| Formula | Symmetry | System | experiment | Functional | Remark | Result |
|---|---|---|---|---|---|---|
| L12 AuAg<sub>3</sub> | - | keeping the Ag<sub>3</sub>In lattice | - | DFT (PBEsol) | - | λ 0.180; electron MFP at 300 K 32.78 nm |
| hcp Ag | - | 4.5 GPa | Ag (P63/mmc) at ambient pressure: volume 17.81 Å³/atom (diffraction) | DFT (r2SCAN) | - | atomic volume 16.6 Å³/atom |
| MgZn2Te3 | P3m1 | on the lattice of MgCd2Te3 | - | DFT (PBEsol) | - | hole effective mass m<sub>h</sub>* harmonically averaged over directions 0.190 m_0 |
| InAl2As3 | P3m1 | - | - | PET-OMAD-S (machine-learned potential) | - | single-crystal elastic constant C44 26.48 GPa; ν<sub>VRH</sub> 0.288; empirically estimated Vickers hardness 4.618 GPa; aggregate compressional wave velocity V<sub>P</sub> 4.819 km s⁻¹; transverse elastic wave velocity in the polycrystal 2.628 km s⁻¹; Debye temperature Θ<sub>D</sub> from the average sound velocity 300.1 K |
| face-centered cubic Pt | - | +4.5% [110] uniaxial strain | unstrained Pt (Fm-3m): volume 15.09 Å³/atom (diffraction) | AM05+SOC | - | atomic volume 15.1 Å³/atom |
| Bi<sub>3</sub>Y<sub>4</sub>As | Pm-3m, No. 221 | - | - | LAK | doubtful: it includes the strain energy of another functional's geometry | mixing energy relative to YAs and YBi in the Fm-3m structure 72.52 meV atom⁻¹ |
| rutile SnO<sub>2</sub> | P4<sub>2</sub>/mnm, No. 136 | +1.5% equibiaxial strain in (001) | - | DFT (PBEsol) | - | hole effective mass m<sub>h</sub>* harmonically averaged over directions 1.450 m_0; E<sub>strained</sub> − E<sub>unstrained</sub> 4.530 meV atom⁻¹; mean in-plane stress (negative in compression) 4.054 GPa |
| LaRh2Si2 | I4/mmm | - | - | DFT (PBEsol) | without LO-TO splitting | highest phonon wavenumber at q = 0 (without LO–TO splitting) 360 1/cm |
| delafossite LaCuO2 | R-3m | - | - | PBE0 | - | calculated E<sub>g</sub>^dir 4.669 eV |
| delafossite CuScO<sub>2</sub> | R-3m, No. 166 | - | - | TASK | - | m<sub>e</sub>* 0.69 m_0 |
| wurtzite AlN | P63mc | -1% biaxial strain in the (0001) plane | - | DFT (LDA) | - | m<sub>e</sub>* 0.34 m_0 |
| hexagonal ReB<sub>2</sub> | - | - | - | revPBE | - | density of states within about 0.2 eV of the Fermi energy 0.213 states/eV per atom |
| 3C-SiC | F-43m, No. 216 | -2.4% equibiaxial strain in (001) | unstrained SiC (3C, F-43m): hole mobility 40 cm²/(V s) (300 K, maximum); unstrained SiC (F-43m): electron mobility 800 cm²/(V s) (295 K, Hall mobility) | PBEsol on HSE06 bands + SOC | - | electron mobility averaged over all directions at 300 K 2466 cm² V⁻¹ s⁻¹; electron mobility at 300 K averaged over directions in the strained plane 2123 cm² V⁻¹ s⁻¹; 300 K electron mobility, perpendicular to the plane of strain 3151 cm² V⁻¹ s⁻¹; direction-averaged hole drift mobility at 300 K 271.1 cm² V⁻¹ s⁻¹; average μ<sub>h</sub> in the strain plane at 300 K 289.6 cm² V⁻¹ s⁻¹; mobility of holes along the normal to the strained plane at T = 300 K 234.1 cm² V⁻¹ s⁻¹ |
| α-Ti | P63/mmc | at 12 GPa | - | MEAM (force field) | - | lowest optical phonon frequency at Γ (imaginary shown as negative) 181.7 1/cm |
| Al<sub>5</sub>PtW<sub>2</sub> | P4/mmm, No. 123 | - | - | DFT (PBEsol) | - | density of states within about 0.2 eV of the Fermi energy 0.530 states/eV per atom; VRH shear modulus G 72.18 GPa; E<sub>VRH</sub> 190.1 GPa; single-crystal elastic constant C11 252.4 GPa; single-crystal elastic constant C12 168.3 GPa; single-crystal elastic constant C13 113.4 GPa |
| L12 TaCo3 | Pm-3m | - | volume 12.36 Å³/atom (diffraction) | optB86b-vdW | - | atomic volume 11.7 Å³/atom |